Computed values

When Zn6S2Se3Te in P3m1 is calculated with HSE06@PBE, the calculated max. energy gap near EF is 1.155 eV and the calculated E_gap (HOMO-LUMO) is 1.155 eV.
We ran DFT (PBE) on silicon on the gallium site (site 1 of 2) in trigonal ordered Al0.75Ga0.25N in P3m1 (with 16.7% silicon) and found that its calculated max. energy gap near EF is 2.686 eV and its calculated E_gap (HOMO-LUMO) is 0.000 eV. When Al0.75Ga0.25N (alloy, wurtzite, P63mc) is measured, the band gap is 5.25 eV (film, 300 K, deep-UV photoluminescence).